Crystal  Symmetry  System  Method  Theoretical minimum direct band gap [eV]  measured
Ga2TeSe  P63mc  sheet, 2 layers  HSE06@PBE  1.657  GaTe0.5Se0.5 (alloy, monoclinic, C2/m): band gap = 1.8 eV (nanostructure, photoluminescence)
Sn3SSe5  R3  -  HSE06@PBE  1.401  Sn3SSe5 (alloy, P-3m1): optical gap = 1.41 eV (300 K, piezoreflectance)
YBi2SbS6  Cm  two-dimensional structure, 1L  vdW-DF-C09  1.583  -
SnGeSi  Ima2  (100) facet, 6.2 Å slab, dangling bonds saturated with H  RPBE  1.283  -
Bi2Br3I3  Cm  -  PBE0@PBE  3.634  -
CdAs  Pbca  -  DFT-HSE06  1.140  -
molybdomenite (PbSeO3)  -  (001) facet, film 12.8 angstroms in thickness  DFT-PBE  3.318  bulk PbSeO3 (P21/m): band gap = 3.17 eV
PbBr2  P63mc  sheet, 2 layers  HSE06@PBE  3.607  bulk PbBr2 (Pnma): optical gap = 3.93 eV (8 K, two-photon excitation spectroscopy)